First-principles data

According to PET-OMat-S (machine-learned potential), ferrous fluoride (No. 136) has a bulk elastic modulus of 93 GPa. Experiment gives it a bulk modulus of 100 GPa (rutile, single crystal, 298 K, isothermal, high-pressure X-ray diffraction).
At the DFT-PBEsol level, InGaAl2As3Sb (No. 4) (under an applied pressure of 3 GPa) shows an a of 5.806 Å, a unit-cell edge length b of 5.796 Å, a c of 11.60 Å, a calculated density of 4.978 g/cc, a mean nearest-neighbour distance of 2.468 Å and a minimum first-shell distance around Al of 2.419 Å.
According to HSEsol, a sheet of NaSbSeTe (+2.4% uniaxial strain along a shortest lattice vector) has a theoretical band gap of 0.50 eV.
According to DFT-PBEsol, Pb2TeS (No. 46) has an E_f of -0.28 eV/atom.
At the DFT-r2SCAN level, a sheet of GaAsP2 (+1.5% uniaxial strain along a shortest lattice vector, other dimensions held) (remark: doubtful) shows an electron affinity χ of 5.44 eV.
At the HSE06@PBE level, zinc telluride (No. 181) shows a theoretical minimum direct energy gap of 0.989 eV. Experiment gives ZnTe (F-43m) a band gap of 2.26 eV.
According to Stillinger-Weber (force field), wurtzite ZnS (P63mc) (remark: without LO-TO splitting) has a highest phonon wavenumber at q = 0 (without LO–TO splitting) of 474 cm-1. When ZnS (F-43m) is measured, the highest zone-centre phonon is 277 cm⁻¹ (Raman scattering at room temperature).
According to DFT-r2SCAN, hafnium niobium nitride (HfNbN2) (No. 12) (same cell size and shape as HfZrN2) has a mean nearest-neighbour distance of 2.219 Å and a ⟨dNN⟩ (Nb site, 6-fold coordination) of 2.323 Å.
According to DFT-PBE, BaCd2CSe (No. 156) (+2% (0001) biaxial strain, out-of-plane dimension fixed) has a mean nearest-neighbour distance of 2.624 Å, a minimum first-shell distance around Se of 2.883 Å and a d_max from Se to its first coordination shell of 2.883 Å.
At the DFT-PBE level, intermetallic Pd3Cu (No. 65) (under biaxial strain of +1.6% in the (001) plane) shows a mean atomic volume of 14.9 A^3/atom.
At the DFT-r2SCAN level, a two-dimensional crystal of titanium tin sulfide (TiSnS4) shows an E_vac − E_VBM of 6.75 eV.
According to DFT-PBEsol, LaYTaNbO8 (No. 3) (under biaxial strain of -0.75% in the (001) plane) has an a of 5.149 Å, a unit-cell edge length b of 5.506 Å, a c of 5.404 Å, a calculated density of 6.870 g/cc, a mean nearest-neighbour distance of 1.984 Å and a minimum first-shell distance around La of 2.392 Å.
At the DFT (LDA) level, CuRuRhNiAl4 (No. 25) (+1.5% [100]/[010] shear strain) shows a theoretical band gap of 0.00 eV.
At the DFT-PBEsol level, CuAuBrI (Pmm2) shows a frequency of the lowest Γ-point optical mode (negative values denote imaginary frequencies) of -28.06 cm-1.
According to DFT-PBE, Cd3MgS3Se (P3m1) has an E_f of -0.81 eV/atom.
At the DFT-PBEsol level, CaPd5 (P6/mmm) (on the lattice of SrPd5) shows an electronic DOS in a window of about ±0.2 eV centered on the Fermi energy of 0.866 states/eV per atom.